CrO3 (Ama2): theory against experiment

Density: calculated: r²SCAN+D3(BJ) 2.981 g/cm³; PBE+D3(BJ) 2.849 g/cm³; r²SCAN+U 2.82 g/cm³; r²SCAN+U+rVV10 3.02 g/cm³; r²SCAN+rVV10 3.02 g/cm³; HSE06+D3 2.92 g/cm³; DFT-r2SCAN 2.82 g/cm³ | experiment: 2.8 g/cm³
Volume: calculated: PET-OMat-S+D3(BJ) (machine-learned potential) 14.63 Å³/atom; DFT (LDA) 12.81 Å³/atom; r²SCAN+U+rVV10 13.73 Å³/atom; LDA+U 12.83 Å³/atom; r²SCAN+rVV10 13.73 Å³/atom; DFT-r2SCAN 14.72 Å³/atom; optB88-vdW 14.33 Å³/atom; r²SCAN+D3(BJ) 13.92 Å³/atom; HSE06+D3 14.24 Å³/atom; PET-OMAD-S+D3(BJ) (machine-learned potential) 13.76 Å³/atom; r²SCAN+U 14.73 Å³/atom; PBE+rVV10L 15.11 Å³/atom; PET-MAD-S 1.6+D3(BJ) (machine-learned potential) 13.88 Å³/atom; CHGNet 0.3.0+D3(BJ) (machine-learned potential) 13.59 Å³/atom | experiment: 14.71 Å³/atom (diffraction)
Formation energy: calculated: r²SCAN+U+rVV10 -1.452 eV/atom; r²SCAN+rVV10 -1.658 eV/atom; r²SCAN+U -1.494 eV/atom; PBE+D3(BJ) -1.638 eV/atom; DFT-r2SCAN -1.64 eV/atom; HSE06+D3 -1.286 eV/atom | experiment: -589.5 kJ/mol, or -1.527 eV/atom (formation enthalpy, 298.15 K); -145 kcal/mol, or -1.57 eV/atom (formation enthalpy); -585.8 kJ/mol, or -1.518 eV/atom (formation enthalpy, 298 K); -578 kJ/mol, or -1.5 eV/atom (formation enthalpy, 298 K)
Band gap: calculated: DFT-HSE06 3.41 eV; GW (G₀W₀@PBEsol) 4.00 eV; an optimally tuned hybrid 3.82 eV; PBE+rVV10L 1.99 eV; DFT-PBEsol 1.94 eV; DFT-r2SCAN 2.39 eV; DFT-PBE 1.92 eV; r²SCAN+U 2.40 eV; GW (G₀W₀@PBE) 3.80 eV; DFT (LDA) 1.80 eV; PBE0 4.13 eV; vdW-DF2 1.93 eV; r²SCAN+U+rVV10 2.26 eV; GW (G₀W₀@r²SCAN) 3.99 eV | experiment: 2.0 eV (optical gap, crystalline)
Cohesive energy: calculated: r²SCAN+rVV10 4.73 eV/atom; DFT-r2SCAN 4.64 eV/atom | experiment: 1733.6 kJ/mol, or 4.4919 eV per atom (298.15 K, atomisation enthalpy at 298 K); 4.4911 eV per atom (rhombic, 0 K)